Calculated properties

formula & symmetry & case & theory & remark & result & experiment \\
\hline
monoclinic Ba$_2$SrPbSe$_4$ & P2/m, monoclinic & (001) plane strained biaxially by +1.5% & LDA & - & atomic volume 31.8 Å³/atom & - \\
rhombohedral InNbO$_3$ & R3m, rhombohedral & - & HSE06 & - & atomic volume 13.7 Å³/atom & - \\
GaAl3N2P2 & P3m1 & - & PBEsol & - & E$_{form}$ -0.52 eV per atom & - \\
rhombohedral Be$_2$CdZn$_2$S$_5$ & R3m, rhombohedral & - & r2SCAN & - & lowest zone-center optical phonon frequency (negative if imaginary) 42.74 cm^-1; average electronic part of the relative permittivity 5.290; long-wavelength refractive index n$_∞$ averaged over polarisation directions 2.300; refractive index difference n$_e$ − n$_o$ 0.066 & - \\
monoclinic Cs$_2$Cd$_2$SSe$_2$ & C2/m, monoclinic & +2% biaxial (100) strain at constant perpendicular cell length & SevenNet-0+D3(BJ) (machine-learned potential) & - & lowest zone-center optical phonon frequency (negative if imaginary) 32.70 cm^-1 & - \\
orthorhombic SrCO$_3$ & Ama2, orthorhombic & - & PBEsol & - & atomic volume 14.0 Å³/atom & SrCO3 (Pnma): volume = 12.76 Å³/atom (diffraction) \\
cubic LiCo$_2$Si & Fm-3m, cubic & fixed LiRh$_2$Si cell & HSE06 & - & magnetization M 0.84 Bohr magnetons per atom & - \\
tetragonal MgRu$_2$Al$_3$ & P4/mmm, tetragonal & - & r2SCAN+rVV10 & - & density of states within about 0.2 eV of the Fermi energy 0.212 states/eV per atom & - \\
Mg3TiIr4 & P4/mmm & - & PBEsol & - & atomic volume 14.5 Å³/atom & - \\
TiSi3C4 & Amm2 & +2.25% uniaxial strain along [010] & PBEsol & - & E$_{strain}$ 4.705 meV per atom; longitudinal stress in uniaxial tension (+) or compression (−) 6.166 GPa & - \\
cubic HfAuIn & F-43m, cubic & - & PBEsol & - & E$_{form}$ -0.45 eV per atom & - \\
cubic ZnCd$_3$Se$_4$ & P-43m, cubic & - & DD-RSH-CAM & - & computed bandgap energy 1.91 eV & - \\
orthorhombic MgHg$_2$O$_3$ & Pmm2, orthorhombic & - & SevenNet-l3i5 (machine-learned potential) & - & G$_{VRH}$ 12.44 GPa; Young's modulus (Voigt–Reuss–Hill average) 35.64 GPa; isotropic Poisson ratio (VRH) 0.433; polycrystalline longitudinal elastic wave velocity v$_l$ 3.606 km s⁻¹; transverse sound velocity v$_t$ of the polycrystalline aggregate 1.242 km s⁻¹; Debye temperature derived from elastic moduli 166.0 K & - \\
cubic Ga$_3$AlSb$_4$ & P-43m, cubic & under an applied pressure of 4 GPa & r2SCANh & - & computed smallest valence-to-conduction band gap at the same k-point 1.429 eV & - \\
monoclinic In$_3$BP$_3$As & Cm, monoclinic & - & HISS & - & atomic volume 21.8 Å³/atom & - \\
hexagonal WSSe & P-6m2, hexagonal & [1-100]–[0001] shear strain: +2.4% & HSE06+D3 & without LO-TO splitting & maximum zone-center phonon frequency (no LO-TO splitting) 449 cm^-1 & WSSe (P3m1): highest zone-centre phonon = 422 cm⁻¹ (film, 1 layer, 10 K, Raman) \\
tetragonal SrGaN & P4/nmm, tetragonal & - & vdW-DF3-opt2 & - & atomic volume 18.5 Å³/atom & - \\
SrLaAu2P2 & P-3m1 & -2.4% uniaxial strain along [11-20] & HSE12s & - & density of states within about 0.2 eV of the Fermi energy 0.309 states/eV per atom; E$_{strain}$ 5.980 meV per atom; longitudinal stress in uniaxial tension (+) or compression (−) -3.405 GPa & - \\
HfSnSe2Te2 & C2/m & +1% biaxial strain in the (100) plane & rVV10 & - & first-shell Sn bond distance (max.) 3.027 angstrom; (100) out-of-plane strain -1.116 % & - \\
tetragonal Ba$_4$CaSe$_5$ & I4/mmm, tetragonal & fixed Ba$_4$CaTe$_5$ cell & PBEsol & - & computed bandgap energy 2.03 eV & - \\
CsSbCl6 & R-3 & +1.2% biaxial strain in the (0001) plane & r2SCAN & doubtful: two programs disagree under PBEsol & refractive index difference n$_e$ − n$_o$ 0.030 & - \\
orthorhombic Fe$_6$Co$_2$NiSi$_3$ & Imm2, orthorhombic & - & HSE06 & - & atomic volume 11.2 Å³/atom & - \\
tetragonal Pd$_7$In & I4/mmm, tetragonal & - & rev-vdW-DF2 & doubtful: it includes the strain energy of another functional's geometry & E$_{form}$ -0.22 eV per atom & - \\
Sc2AuIn & P4/mmm & - & HISS & - & density of states within about 0.2 eV of the Fermi energy 0.357 states/eV per atom & - \\